DFT results

| Compound | Space group | Case | Theory | Remark | Result | expt. |
|---|---|---|---|---|---|---|
| HfSe$_4$Sn | - | 2D form, +1% in-plane biaxial strain | PW91 | - | electron work function 6.0 eV | - |
| LiSbSe2 | Cm | -1.5% biaxial strain in the (001) plane | LDA | - | V/N 22 A^3/atom | - |
| MoSeTe | P63mc | at 8 GPa | LDA | - | wavenumber of the lowest-lying optical phonon at the Brillouin zone centre (negative if imaginary) 47.02 cm-1 | - |
| tetragonal Ag$_2$AlGaS$_4$ | I$\bar{4}$ | - | LDA | without LO-TO splitting | highest optical phonon frequency at Γ 434 cm-1 | - |
| CdSnO2 | I4mm | on the lattice of CuSnO2 | GGA-PBEsol | - | average nearest-neighbor distance ⟨d$_{NN}$⟩ 2.084 Å; average nearest-neighbor distance at the 4-coordinate Cd site 2.165 Å | - |
| monoclinic As$_2$Br$_2$MnV | Pm | - | LDA | doubtful | V/N 18 A^3/atom | - |
| Fe3C | Pnma | - | MACE-MPA-0 (machine-learned potential) | - | V/N 10 A^3/atom | volume 9.68 Å³/atom (220 K, diffraction) |
| tetragonal Ba$_2$O$_6$SnTi | P4mm | starting from the Pm structure | rigid-ion Morse (force field) | - | relative total energy (P4mm phase taken as zero) 0.00 meV/atom | - |
| monoclinic ordered Ta$_{1.5}$Nb$_{0.5}$O$_5$ | Cm | (100) in-plane biaxial strain of +1.5% | GGA-PBEsol | - | lattice constant a 7.640 Å; cell length b 7.840 Å; lattice parameter c 6.892 Å; ρ 6.729 g/cm^3; average nearest-neighbor distance ⟨d$_{NN}$⟩ 1.937 Å; minimum distance from Nb to its nearest neighbors 1.883 Å | - |
| HfZr3O8 | Pm | - | MACE-MPA-0+D3(BJ) (machine-learned potential) | - | shear modulus (VRH average) 79.85 GPa; isotropic Young's modulus in the Voigt–Reuss–Hill (VRH) scheme 205.8 GPa; Poisson's ratio (Voigt–Reuss–Hill average) 0.289; isotropic aggregate V$_P$ 6.362 km/s; transverse sound velocity v$_t$ of the polycrystalline aggregate 3.468 km/s; Debye temperature (elastic) 501.7 K | - |
| hexagonal AsMo | P6$_3$/mmc | - | GGA-PBEsol | - | near-Fermi-level density of states (DOS, window half-width ≈ 0.2 eV) 0.511 states/eV per atom; mean Fermi velocity ⟨v$_F$⟩ 5.244 10⁵ m/s | - |
| orthorhombic Al$_3$Y$_2$Zr$_3$ | Amm2 | - | GGA-PBE | - | near-Fermi-level density of states (DOS, window half-width ≈ 0.2 eV) 0.843 states/eV per atom | - |
| cubic O$_3$SrTi | Pm$\bar{3}$m | (001) plane strained biaxially by +3%, remaining dimensions unchanged | GGA-PBEsol | - | average nearest-neighbor distance ⟨d$_{NN}$⟩ 2.141 Å; minimum distance from Ti to its nearest neighbors 1.948 Å; d$_{max}$ from Ti to its first coordination shell 2.006 Å | - |
| Ti6GaAl5 | C2/m | - | GGA-PBE | - | near-Fermi-level density of states (DOS, window half-width ≈ 0.4 eV) 0.855 states/eV per atom | - |
| monoclinic HfO$_8$TiZr$_2$ | Pm | applied [010]–[100] shear of +3.6% | PBE+U | - | calculated lowest direct band-gap energy E$_{dir}$ 2.811 eV | - |
| SnNbS2Se2 | P3m1 | - | LDA | - | near-Fermi-level density of states (DOS, window half-width ≈ 0.2 eV) 0.523 states/eV per atom | - |
| trigonal Ga$_4$S$_2$SeTe | P3m1 | (0001) in-plane biaxial strain of -1% | PET-MAD-S 1.6+D3(BJ) (machine-learned potential) | - | energy difference ΔE with respect to the unstrained lattice 1.803 meV/atom; ⟨σ$_∥$⟩ (tension positive) -1.212 GPa | - |
| half-Heusler MgPtSb | F-43m | - | AM05 | - | calculated band-gap energy 0.0 eV | - |
| trigonal B$_2$CuLiSi$_2$ | P$\bar{3}$m1 | - | GGA-PBE | - | formation enthalpy 0.2 eV/atom | - |
| PtS$_2$Se$_2$Sn | - | 2D form | MACE-MPA-0+D3(BJ) (machine-learned potential) | - | wavenumber of the lowest-lying optical phonon at the Brillouin zone centre (negative if imaginary) 82.75 cm-1 | - |
| trigonal ordered GaTe$_{0.25}$Se$_{0.75}$ | P$\bar{3}$m1 | P$\bar{3}$m1 site ordering, fraction of unlike pairs = 17% | rev-vdW-DF2 | - | calculated band-gap energy 0.3 eV | - |
| GeBiSbTe4 | C2/m, No. 12 | -0.5% biaxial strain parallel to (010) | r²SCAN | doubtful: the average over energy may be far from the value at the Fermi level itself, and can even change the other way | near-Fermi-level density of states (DOS, window half-width ≈ 0.4 eV) 0.416 states/eV per atom | - |
| Rb3NbSe4 | I-42m | - | GGA-PBE | doubtful | orientationally averaged effective hole mass (harmonic average) 2.940 m_e | - |
| pyrochlore Hf$_2$O$_7$Y$_2$ | - | P = 16 GPa | HSE06@PBE | - | calculated band-gap energy 4.7 eV | - |